Calculated properties

optB88-vdW gives ordered Sn0.5Ge0.5Si2N4 [Pm] (remark: doubtful: it includes the strain energy of another functional's geometry) an E_form of -0.7 eV atom⁻¹.

GGA-PBEsol predicts that Ga2Al4P3Sb3 [P-4m2] (P-4m2 order with 44% unlike pairs) has an E_form of -0.2 eV atom⁻¹.

HSE predicts that K2HgSe2 [C2/m] has an E_form of -1.0 eV atom⁻¹.

rVV10 gives Li2InGaSe2Te2 [C2] (remark: doubtful: it includes the strain energy of another functional's geometry) an E_form of -0.7 eV atom⁻¹.

r²SCAN gives La3Pt2AuIn3 [P-62m] an E_form of -1.0 eV atom⁻¹.

RPA@r2SCAN gives RhPdNi2Si2 [P4mm] an E_form of -0.6 eV atom⁻¹.

GGA-PBEsol predicts that VMn2Ge [P4/mmm] has an E_form of -0.3 eV atom⁻¹.

HSE gives LiSn2Cl5 [P1] (remark: doubtful: it includes the strain energy of another functional's geometry) an E_form of -1.2 eV atom⁻¹.

r²SCAN gives Y2Ni2Si [Immm] an E_form of -0.7 eV atom⁻¹.

MACE-MPA-0 (machine-learned potential) predicts that In5GaP5Sb [Pmm2] has an E_form of -0.2 eV atom⁻¹.

WC gives ScZr2As [Cmcm] (remark: doubtful: it includes the strain energy of another functional's geometry) an E_form of -0.7 eV atom⁻¹.

r2SCAN+D4 predicts that Cu3AsS4 [Pc] (remark: doubtful: it includes the strain energy of another functional's geometry) has an E_form of -0.3 eV atom⁻¹. As measured, Cu3AsS4 (Pmn21) has a formation enthalpy of -172.2 kJ/mol, or -0.2231 eV/atom (powder, 298 K, EMF).